Computed values

CoOs₂Ge (space group F-43m) | DFT (PBEsol) | net moment: 0.44 μB per atom
Mo₂VO₈ (space group P-3m1) | r2SCAN+rVV10+SOC | net moment: 0.09 μB per atom
LiZrCoPb (space group P4222) | r2SCAN+rVV10 | net moment: 0.22 μB per atom
Cr₂FeSrO₈ (space group P-3m1), -1% uniaxial deformation along [11-20] | DFT (PBEsol) | net moment: 0.33 μB per atom
VHfS₄ (space group P-3m1) | DFT-LDA | net moment: 0.15 μB per atom
Ni₅Co (space group P4/mmm), biaxial ε∥ = +1.5%, (001) plane | DFT (PBEsol) | net moment: 0.79 μB per atom
IrSi₄O₁₀ (space group P4/ncc) | rVV10 | net moment: 0.20 μB per atom
Ir₆CrHf (space group P4/mmm) | DFT (PBEsol) | net moment: 0.07 μB per atom
RhLa₂CaO₆ (space group R-3) | r2SCAN meta-GGA | net moment: 0.10 μB per atom
Zn₁₇Ce₂ (space group R-3m) | DFT-LDA | net moment: 0.07 μB per atom
AlVLa₂O₆ (space group P4/mmm) | mTASK | net moment: 0.20 μB per atom
Zn₄IrMn (space group C2/m) | r2SCAN meta-GGA | net moment: 0.00 μB per atom
double perovskite OsCuBa₂O₆, -4.5% biaxial (001) strain at constant perpendicular cell length | HSE06 hybrid DFT (remark: doubtful: the run may have ended in a false, metastable or unconverged electronic or spin state) | net moment: 0.30 μB per atom
PbCoCu₂Se₄ (space group I-42m) | DFT (PBEsol) | net moment: 0.26 μB per atom
RuVHf₂ (space group P4/mmm) | DFT (PBEsol) (remark: not the ground state) | net moment: 0.14 μB per atom
V₂ZrSe₆ (space group P-31m) | r2SCAN+D3(BJ) | net moment: 0.25 μB per atom
Mn₂CaSb₂ (space group P-3m1) | r2SCAN meta-GGA (remark: not the ground state) | net moment: 1.71 μB per atom
CrPt3 (space group I4/mmm), spins ferromagnetic | DFT (PBEsol) | net moment: 0.57 μB per atom [measured: Cr0.25Pt0.75 (Pm-3m): saturation moment per atom 0.63 μB (spontaneous magnetization)]
Pt₃Mn (space group P4/mmm), biaxial ε∥ = +1.6%, (001) plane | v2-sregTM | net moment: 0.00 μB per atom [measured: unstrained Pt3Mn (Cu3Au type, Pm-3m): saturation moment per atom 1.03 μB (77 K)]
Mn₂C (space group Pnnm) | WC | net moment: 0.92 μB per atom
AlB2-type CrB₂, biaxial ε∥ = +1.5%, (0001) plane | LDA (VWN) | net moment: 0.05 μB per atom
CoFeVTi (space group F-43m), biaxial ε∥ = +1.6%, (001) plane | WC | net moment: 0.44 μB per atom
NiSeO₃ (space group Pnma), -4.5% biaxial (001) strain at constant perpendicular cell length | r2SCAN meta-GGA (remark: not the ground state) | net moment: 0.40 μB per atom
Pt₂USi₂ (space group I4/mmm) | optB88-vdW+SOC | net moment: 0.00 μB per atom